Computed values

At the DFT-LDA level, half-Heusler TiNiSi shows an electron effective mass of 0.85 electron masses.
According to GGA-PBEsol, perovskite potassium tantalate (-3.6% (001) biaxial strain) has an electron effective mass of 0.37 electron masses. When unstrained KTaO3 (perovskite, Pm-3m) is measured, the electron mass is 0.8 m_e (density-of-states, Seebeck coefficient).
At the GGA-PBEsol level, delafossite copper indium oxide (No. 166) shows an electron effective mass of 0.51 electron masses.
At the WC level, zinc-blende CdTe (F-43m) (+1.5% biaxial strain in the (001) plane) shows an electron effective mass of 0.05 electron masses. When unstrained CdTe (F-43m) is measured, the electron mass is 0.096 m_e.